First-principles data

When rhombohedral Pb₂SSe (space group #166) (+1.5% (0001) biaxial strain, out-of-plane dimension fixed) is calculated with HSE06@PBE, the calculated VBM–CBM gap is 0.63 eV. Measurements on unstrained PbS0.5Se0.5 (alloy, Fm-3m) find a band gap of 0.33 eV (300 K).

When orthorhombic Li₅Cl₄Br (space group #71) ((010) biaxial strain, ε = +2.4%) is calculated with GLLB-SC, the calculated VBM–CBM gap is 9.20 eV.

We ran HSE06@PBE on hexagonal AlB₇N₈ (space group #187) (P = 1.5 GPa) and found that its calculated VBM–CBM gap is 3.90 eV.

We ran PBEsol on NbNi9Ga2 (space group P4/mmm) (-1% biaxial strain in the (001) plane) and found that its calculated VBM–CBM gap is 0.00 eV.

We ran WC on zinc-blende SiGe and found that its calculated VBM–CBM gap is 0.48 eV. In the lab, Si0.5Ge0.5 (alloy, amorphous) shows an optical gap of 1.43 eV (film, hydrogenated a-Si,Ge:H, about 50 at.% Ge, magnetron sputtered, Tauc plot).

We ran PBEsol on orthorhombic Ti₃Nb₃Ga₂ (space group #25) and found that its calculated VBM–CBM gap is 0.00 eV.

When monoclinic In₅Al₃N₈ (space group #12) ((010) biaxial strain, ε = -0.5%) is calculated with SCAN, the calculated VBM–CBM gap is 1.61 eV.

We ran HSE06@PBE on GaAlSb2 (space group P-4m2) (at 4 GPa) and found that its calculated VBM–CBM gap is 1.08 eV.

We ran HSE06@PBE on rhombohedral In₄Al₄P₄Sb₃As (space group #160) ((0001) biaxial strain, ε = +0.5%) and found that its calculated VBM–CBM gap is 0.76 eV.

We ran WC on monoclinic WMoSi₄ (space group #12) (uniaxial [100] strain of +2%) and found that its calculated VBM–CBM gap is 0.00 eV.

When tetragonal HfZrSi₂O₈ (space group #119) (uniaxial [100] strain of -2.4%) is calculated with HSE06@PBE, the calculated VBM–CBM gap is 7.06 eV.

We ran HSE06 on GeC3O8 (space group C2) (on the lattice of SiC3O8) and found that its calculated VBM–CBM gap is 6.50 eV.